Compound; Symmetry; System; Theory; Remark; Result; lab value
BaZn2CTe; P3m1; -; PET-MAD-S 1.6 (machine-learned potential); -; lowest optical phonon at the zone centre (negative if imaginary) 65.98 cm⁻¹; -
SnVMoSe6; P3m1; -; rev-vdW-DF2; doubtful; "density of states within about 0.2 eV of the Fermi level 0.376 states/eV per atom; spin polarisation near the Fermi level 44.89 %"; -
Gd3WB6Si; Cmcm; -; PBE+U; -; "lattice constant a 3.585 Å; lattice constant b 16.15 Å; lattice constant c 9.890 Å"; -
KCuAs; P6_3/mmc; -; GGA-PBEsol; -; formation energy -0.19 eV/atom; -
Hf2GeSiO8; C2/m; -; GGA-PBE; -; "density 7.507 g/cm³; mean distance to the nearest neighbour 1.886 Å; lattice constant a 9.242 Å; lattice constant b 6.048 Å; lattice constant c 4.637 Å; β of the conventional cell 91.28 °"; -
Nowotny–Juza LiZnAs; -; -; r2SCAN+D3(BJ); -; "elastic constant C44 54.40 GPa; Poisson's ratio (Hill average) 0.193; longitudinal speed of sound in a polycrystal 5.147 km/s; transverse speed of sound in a polycrystal 3.173 km/s; elastic Debye temperature 407.1 K"; -
willemite-II Si3N4; I-43d; -1.5% biaxial strain in the (001) plane, other dimensions held; GGA-PBEsol; without LO-TO splitting; highest zone-center phonon 955 cm-1; unstrained Si3N4 (P63/m): highest zone-centre phonon = 1047 cm⁻¹ (Raman)
InAl2P3; P3m1; +1% uniaxial strain along [1-100]; MACE-MPA-0 (machine-learned potential); -; "energy relative to the unstrained cell 0.753 meV/atom; uniaxial stress, positive in tension 1.074 GPa"; -